r2SCAN+rVV10 predicts that Cs2Se3S2 [C2/m] has a bare conduction-electron plasma energy Ep of 1.70 eV, a minimum unscreened plasma energy over polarizations of 0.08 eV, a percentage of solar radiation absorbed by an opaque slab of 73 %, a visible transmittance T_vis at a film thickness of 10 nm of 58 %, a spectral width of the indefinite-permittivity range of 0.79 eV and an average interband ε₂ between 800 and 2500 nm of 1.7.
r2SCAN+rVV10 gives orthorhombic PdTe₂ [Cmce] a bare conduction-electron plasma energy Ep of 4.26 eV, a minimum unscreened plasma energy over polarizations of 3.28 eV, a first (lowest) plasmon energy of 17.40 eV, a localised surface plasmon Q factor (−ε1/ε2) for 633 nm light of 0.42, a percentage of solar radiation absorbed by an opaque slab of 34 % and a visible transmittance T_vis at a film thickness of 10 nm of 22 %. As measured, PdTe2 (P-3m1) has a plasma energy of 4.5 eV (in the basal plane, 10 K, infrared reflectivity).
DFT-r2SCAN gives La2RuAl3 [R-3m] a bare conduction-electron plasma energy Ep of 3.64 eV, a first (lowest) plasmon energy of 13.43 eV, a localised surface plasmon Q factor (−ε1/ε2) for 633 nm light of 0.14, a percentage of solar radiation absorbed by an opaque slab of 38 %, a visible transmittance T_vis at a film thickness of 10 nm of 21 % and a spectral width of the indefinite-permittivity range of 0.00 eV.
DFT-r2SCAN predicts that tetragonal TiNiPdZn [I4̄m2] has a bare conduction-electron plasma energy Ep of 1.93 eV, a minimum unscreened plasma energy over polarizations of 1.83 eV, a first (lowest) plasmon energy of 13.27 eV, a percentage of solar radiation absorbed by an opaque slab of 44 %, a visible transmittance T_vis at a film thickness of 10 nm of 16 % and a spectral width of the indefinite-permittivity range of 0.00 eV.
DFT-r2SCAN gives cubic Zr₃Cu₃C [Fd3̄m] a bare conduction-electron plasma energy Ep of 2.30 eV, a first (lowest) plasmon energy of 15.70 eV, a localised surface plasmon Q factor (−ε1/ε2) for 633 nm light of 0.25, a percentage of solar radiation absorbed by an opaque slab of 40 %, a visible transmittance T_vis at a film thickness of 10 nm of 27 % and an average interband ε₂ between 800 and 2500 nm of 45.
DFT-r2SCAN gives tetragonal CaNi₂Ga₂B [P4/mmm] a bare conduction-electron plasma energy Ep of 4.64 eV, a minimum unscreened plasma energy over polarizations of 3.27 eV, a first (lowest) plasmon energy of 14.61 eV, a percentage of solar radiation absorbed by an opaque slab of 45 %, a visible transmittance T_vis at a film thickness of 10 nm of 34 % and a spectral width of the indefinite-permittivity range of 0.00 eV.
r2SCAN+rVV10 gives orthorhombic La₂SbTe [Pmmn] a bare conduction-electron plasma energy Ep of 3.81 eV, a minimum unscreened plasma energy over polarizations of 3.63 eV, a first (lowest) plasmon energy of 1.22 eV, a transparency bandwidth above the plasmon resonance of 0.23 eV, a percentage of solar radiation absorbed by an opaque slab of 62 % and a visible transmittance T_vis at a film thickness of 10 nm of 50 %.
DFT-r2SCAN gives rhombohedral Ti₂AlN [R3̄m] a bare conduction-electron plasma energy Ep of 3.73 eV, a first (lowest) plasmon energy of 16.18 eV, a percentage of solar radiation absorbed by an opaque slab of 45 %, a visible transmittance T_vis at a film thickness of 10 nm of 22 %, a spectral width of the indefinite-permittivity range of 0.00 eV and an average interband ε₂ between 800 and 2500 nm of 30.